First-principles data

KH3Se2O6 (Pbcn)
functional: PBE0
calculated energy band gap: 7.24 eV
measured: optical gap 4.9 eV (single crystal, 298 K, approximate value, optical absorption edge)

2-manganese tetraphosphide (P-1)
functional: PBE0
calculated energy band gap: 2.31 eV
measured: MnP4 (monoclinic 8-layer (8L), C2/c): band gap 0.28 eV (single crystal, thermal gap, twice the resistivity activation energy, resistivity vs temperature)

CaSnO3 (Pnma)
functional: HSEsol
calculated energy band gap: 4.40 eV
measured: band gap 4.4 eV (orthorhombic perovskite)

NaGe3P3 (Pmc21), on the r2SCAN structure
functional: QSGW with the vertex
calculated energy band gap: 2.10 eV
measured: optical gap 2.06 eV (at an unstated temperature, by diffuse reflectance)

CsBa2SnS4Cl (P21/c), on the r2SCAN+rVV10 structure
functional: an optimally tuned hybrid with spin-orbit coupling
calculated energy band gap: 4.64 eV
measured: CsBa2SnS4Cl (α, monoclinic): band gap 2.6 eV

HoPO4 (holmium phosphate) (I41/amd)
functional: r²SCAN+D3
remark: 4f levels left out
calculated energy band gap: 6.92 eV

Ag3VO4 (C2/c)
functional: PBE+D3
calculated energy band gap: 0.85 eV

Pb3Bi(PO4)3 (Cc), on the r2SCAN structure
functional: CAM-B3LYP
calculated energy band gap: 8.08 eV

HoNiSb (F-43m)
functional: HSE06
remark: 4f levels left out
calculated energy band gap: 0.44 eV
measured: band gap 0.15 eV (thermal activation gap)

Li2O (lithium oxide) (Fm-3m), on the r2SCAN structure
functional: G0W0 from PBE
calculated energy band gap: 7.82 eV
measured: optical gap 6.6 eV (optical absorption)

Li2PbGeS4 (I-42m), on the r2SCAN structure
functional: evGW0
calculated energy band gap: 3.64 eV
measured: band gap 2.41 eV (tetragonal)

CsCl-type cesium bromide (Pm-3m)
functional: PBE+D3
calculated energy band gap: 4.48 eV
measured: band gap 7.3 eV

AgPd(IO3)3 (P-1)
functional: PBE0
calculated energy band gap: 4.27 eV

3R-copper aluminum oxide
functional: PBE
calculated energy band gap: 1.80 eV

rock-salt TmTe (Fm-3m), 4f electrons in the valence
functional: HSEsol
calculated energy band gap: 0.58 eV
measured: band gap 0.35 eV (optical)

Ca4Al6WO16 (I-43m)
functional: revPBE+D3
remark: D3 may have made this false
calculated energy band gap: 4.35 eV

β-K2SO4-type thallium selenate
functional: r²SCAN+rVV10, corrected for spin-orbit coupling
calculated energy band gap: 3.51 eV

CdI2-type vanadium(II) chloride
functional: r²SCAN0
calculated energy band gap: 5.94 eV

sapphire (alumina)
functional: LDA
calculated energy band gap: 6.43 eV
measured: band gap 8.8 eV (α, 300 K)

Pb2MnO4 (P-421c), on the r2SCAN+U structure
functional: mBJ
calculated energy band gap: 2.34 eV

colquiriite LiCAF
functional: BLYP
calculated energy band gap: 7.64 eV
measured: optical gap 11.07 eV (VUV absorption edge at 112 nm)

La4Cu6MnS10 (P-1)
functional: MS2
calculated energy band gap: 1.44 eV

cubic cesium sodium iron chloride
functional: HSE06
calculated energy band gap: 3.15 eV
measured: band gap 2.07 eV

chalcopyrite magnesium silicon phosphide, on the r2SCAN structure
functional: G0W0 from HSE06
calculated energy band gap: 2.49 eV
measured: band gap 2.34 eV (chalcopyrite, UV-vis-NIR transmittance)

Tl3VS4 (thallium vanadium sulfide) (I-43m), on the r2SCAN+rVV10 structure
functional: PBEsol+DMFT at 600 K with a fixed double counting, paramagnetic
calculated energy band gap: 1.90 eV
measured: band gap 1.8 eV

zinc-blende boron phosphide (F-43m), on the r2SCAN structure
functional: HSE06 with spin-orbit coupling
calculated energy band gap: 1.94 eV
measured: band gap 2.0 eV (zinc blende)

cyclohexasulfur (sulfur)
functional: revPBE
remark: it relaxed far from the starting structure
calculated energy band gap: 2.73 eV
measured: S (native sulfur, Fddd): band gap 2.6 eV (approximate)

Fe4O5 (Cmcm)
functional: PBE0
calculated energy band gap: 0.00 eV

RbAuI3 (C2/m), on the r2SCAN+rVV10 structure
functional: TASK
calculated energy band gap: 0.70 eV
measured: band gap 1.11 eV (distorted double perovskite, monoclinic, powder absorption spectroscopy)

Mn3Ta2O8 (I41/a)
functional: revPBE
calculated energy band gap: 1.64 eV

KNb3O8 (potassium triniobate) (Cmcm), on the r2SCAN structure
functional: evGW0
calculated energy band gap: 4.88 eV
measured: band gap 3.7 eV (powder)

orthorhombic barium iodide (Pnma)
functional: r²SCAN+rVV10
calculated energy band gap: 3.66 eV